* Ti2MoPd intermetallic in P4/mmm, #123: DFT-r2SCAN width of the hyperbolic energy window 0.00 eV, C* 7, L* value 83.3, CIE a* -3, CIE 1976 colour parameter b* 7, minimum plasma frequency over polarization directions 3.68 eV
* ordered Mg0.75Zn0.25O in Pm-3m, #221: DD-RSH-CAM with spin-orbit coupling calculated VBM–CBM gap 6.17 eV
* Ca2Au3In4Si2 (calcium gold indium silicide) in Cmmm, #65: DFT-r2SCAN magnetic moment 0.00 μB/atom
* CaTi2O4 (calcium titanium oxide) in Cmcm, #63: r2SCAN+U modulus of rigidity 98 GPa, elastic modulus (E) 247 GPa
* Cu8GeS6 in Pna2_1, #33: r2SCANh calculated VBM–CBM gap 1.97 eV
* MgCd2Se3 (magnesium cadmium selenide) in Imm2, #44: phonons at Γ and the response to a field (r2SCAN+rVV10) ε_static as supplied to AMSET 8.5, ħω_po 27 meV
* TiVC2 (titanium vanadium carbide) in C2/m, #12: DFT-r2SCAN room-temperature resistivity 34.8 μΩ·cm
* 2H-tungsten(IV) sulfide: r2SCAN+rVV10 V/N 18.1 Å³/atom; vs observed: volume = 17.68 Å³/atom (diffraction)
* Sc2CuSi2 in C2/m: DFT-r2SCAN modulus of rigidity 75 GPa, elastic modulus (E) 184 GPa
* AlB2-type ZrB2 in P6/mmm, (10-11) surface: DFT-r2SCAN surface energy γ 2.94 J/m2
* Cs2SnTe4 in Pnma: HSE06+D3 V/N 39.0 Å³/atom
* MnFe5Ge3 (manganese iron germanide) in P-31m, #162: DFT-r2SCAN V/N 12.6 Å³/atom